DFT results

compound; space group; case; method; remark; result; experiment
PbMn₂GeO₆; P4mm; -; LAK; -; magnetic moment 0.60 μB per atom; -
Ni2SiAs; Pmn21; -; DFT-LDA; doubtful; total DOS at the Fermi energy 0.438 states/eV per atom; -
CsLaZr₂O₆; Amm2; -2% uniaxial strain along [010]; r2SCAN meta-GGA; -; "harmonic average of the effective mass of holes over crystal directions 1.390 m_0; ΔE vs. the undeformed cell 4.246 meV atom⁻¹; uniaxial stress σ (positive in tension) -4.654 GPa"; -
Ni₂AuSn; Pm-3m; -; DFT-LDA; doubtful: it includes the strain energy of another functional's geometry; formation energy -0.01 eV/atom; -
CaFe₂Ga₃; Cmcm; -; DFT (PBE); -; "unit-cell parameter a 9.858 Å; lattice constant b 8.162 Å; unit-cell edge length c 5.116 Å"; -
theta-TaN; P-6m2; -; MS2; -; mean atomic volume 10.7 Å3/atom; volume = 10.78 Å³/atom (diffraction)
ordered Cd₀.₅Mg₀.₅Te; P3m1; -; HSE06@PBE; -; theoretical min. direct gap 1.946 eV; -
CaTi₂SnO₆; Fm-3m; -; MACE-MPA-0 (machine-learned potential); -; bulk modulus B 188 GPa; -
stannite CuZn2GaSe4; I-42m; -; PET-OMat-S (machine-learned potential); -; formation energy -0.59 eV/atom; -
PbSiAs2; R3m; -; rev-vdW-DF2; -; theoretical band-gap energy 0.00 eV; -
ordered Ge₀.₃₇₅Si₀.₆₂₅; Cmm2; at 6 GPa; Tersoff (force field); -; mean atomic volume 19.7 Å3/atom; -
cubic perovskite LaCoO₃; -; -; DFT (PBEsol); -; magnetic moment 0.27 μB per atom; "LaCoO3 (perovskite, pseudocubic): saturation moment per atom = 0.7 μB (10 K, per Co, at 25 kOe in plane; epitaxial film, tensile-strained on SrTiO3/Si(100), SQUID magnetometry)"
Ba₃Ti₂SnO₉; Cmmm; -0.75% biaxial strain in the (010) plane; SevenNet-0 (machine-learned potential); -; "ΔE vs. the undeformed cell 1.553 meV atom⁻¹; half-trace of the in-plane stress tensor (compression negative) -2.457 GPa"; -
In2Cd; I4/mmm; -; SCAN; doubtful; mean Fermi speed 13.38 10⁵ m/s; -
Ga5AlN6; R3; -2.4% biaxial strain in the (0001) plane; DFT-LDA; -; theoretical band-gap energy 2.50 eV; -
W₂AlN; P6₃/mmc; -2% biaxial strain in the (11-20) plane; DFT (PBE); -; "DOS within ~0.2 eV of EF 0.511 states/eV per atom; ΔE vs. the undeformed cell 11.77 meV atom⁻¹; half-trace of the in-plane stress tensor (compression negative) -7.097 GPa"; -
ordered Ge₁.₅Si₁.₅N₄; Pm; +1.5% biaxial strain in the (001) plane; SCAN; -; theoretical min. direct gap 3.661 eV; -
YAlN₂; R-3m; -; DFT (PBEsol); -; low-frequency dielectric constant 34.2; -
MnCoNi₆; C2/m; -1% biaxial strain in the (001) plane; MACE-MPA-0 (machine-learned potential); -; mean atomic volume 11.1 Å3/atom; -
Ga5As4Sb; R3m; -; PBE0; -; theoretical band-gap energy 1.15 eV; -
Mg₂ZnO₃; P-3m1; -; AM05+U; -; low-frequency dielectric constant 13.4; -
KLi₂BN₂; I4/mmm; +0.5% biaxial strain in the (110) plane; DFT-LDA; -; "softest optical mode frequency at q = 0 (negative if unstable) 94.87 cm-1; direction-averaged optical dielectric constant 3.632"; -
WMo₃S₄Te₄; P3m1; -; rVV10; -; formation energy -0.48 eV/atom; -
MnCl₂; C2/m; -; DFT-LDA; -; mean atomic volume 20.4 Å3/atom; -